Q: What does r2SCAN+rVV10 give for AgPrAsP (P21/m)?
A: The V/N is 21 Å³ per atom.

Q: What does r2SCAN+rVV10 give for Cd5Ag5Li2 (P3m1)?
A: The V/N is 18 Å³ per atom.

Task: estimate the r2SCAN meta-GGA result for CaSiF6 (Fm-3m).
Answer: V/N 15 Å³ per atom

Task: estimate the HSE06 hybrid DFT result for LiNbO3-type FeScO3 (R3c).
Answer: V/N 11 Å³ per atom

Task: estimate the DFT (PBEsol) result for Al3Nb2Hf3 (P63/mcm).
Answer: V/N 18 Å³ per atom

Q: What does r2SCAN+U give for Fe6BeZnCa8Si16O48 (C2)?
A: The V/N is 11 Å³ per atom.

Q: What does r2SCAN meta-GGA give for Ni4DyAs2 (P42/mnm)?
A: The V/N is 14 Å³ per atom.

In experiments on V6O13 (Pc), the volume is 11.54 Å³/atom (95 K, diffraction).
Task: estimate the HSE06 hybrid DFT result for V6O13 (C2).
Answer: V/N 11 Å³ per atom

Task: estimate the r2SCAN+rVV10 result for Sn2Be2As3P (C2).
Answer: V/N 21 Å³ per atom

Task: estimate the r2SCAN+U result for V7RhBa24O40 (I-4m2).
Answer: V/N 18 Å³ per atom

Task: estimate the r2SCAN meta-GGA result for Hf2Sb3Te (Pnnm).
Answer: V/N 25 Å³ per atom

Task: estimate the r2SCAN meta-GGA result for MnMg6O8 (Fm-3m).
Answer: V/N 10 Å³ per atom

As measured, TaN (P-62m) has a volume of 11.34 Å³/atom (diffraction).
Q: What does r2SCAN+rVV10 give for TaN (P-62m)?
A: The V/N is 11 Å³ per atom.

Measurements on MoEr2O6 (C2/c) find a volume of 12.58 Å³/atom (diffraction).
Task: estimate the HSE06 hybrid DFT result for MoEr2O6 (C2/c).
Answer: V/N 12 Å³ per atom

Q: What does r2SCAN meta-GGA give for MoNb3 (Pm-3n)?
A: The V/N is 18 Å³ per atom.

Q: What does r2SCAN meta-GGA give for Sn3CuNa (I4mm)?
A: The V/N is 25 Å³ per atom.

Q: What does r2SCAN meta-GGA give for OsBaB (P4/nmm)?
A: The V/N is 26 Å³ per atom.

Task: estimate the r2SCAN meta-GGA result for NaOCN (Cm) (spin-unpolarized).
Answer: V/N 14 Å³ per atom

Q: What does HSE06 hybrid DFT give for Al7GaAg8O16 (P-3m1)?
A: The V/N is 11 Å³ per atom.

Task: estimate the r2SCAN meta-GGA result for CdPd3 (I4/mmm).
Answer: V/N 16 Å³ per atom

As measured, Zr3O (R-3c) has a volume of 17.83 Å³/atom (diffraction).
Q: What does r2SCAN meta-GGA give for Zr3O (R-3c)?
A: The V/N is 18 Å³ per atom.

Q: What does r2SCAN meta-GGA give for BiPd6Zr (P4/mmm)?
A: The V/N is 17 Å³ per atom.

Task: estimate the r2SCAN meta-GGA result for GdCaO2 (R-3m).
Answer: V/N 14 Å³ per atom

When Zn2SiO4 (R-3) is measured, the volume is 12.46 Å³/atom (diffraction).
Task: estimate the HSE06 hybrid DFT result for Zn2SiO4-II.
Answer: V/N 11 Å³ per atom

Measurements on NaCl (Fm-3m) find a volume of 22.42 Å³/atom (295 K, diffraction).
Q: What does r2SCAN meta-GGA give for zinc-blende NaCl?
A: The V/N is 29 Å³ per atom.

Task: estimate the r2SCAN meta-GGA result for Y5Te7 (C2/m).
Answer: V/N 34 Å³ per atom

Task: estimate the HSE06 hybrid DFT result for Zn4CdSe5 (I-4m2).
Answer: V/N 24 Å³ per atom

Task: estimate the r2SCAN+rVV10 result for Ga4SiC4 (P63mc).
Answer: V/N 12 Å³ per atom

Q: What does r2SCAN meta-GGA give for Ru2Y2Si (C2/c)?
A: The V/N is 20 Å³ per atom.

Task: estimate the r2SCAN+rVV10 result for Ca3Ba (P63/mmc).
Answer: V/N 48 Å³ per atom

Task: estimate the r2SCAN meta-GGA result for Sc2Se2S (C2/m).
Answer: V/N 23 Å³ per atom

Task: estimate the r2SCAN+rVV10 result for Hg4I7Br (P-1).
Answer: V/N 39 Å³ per atom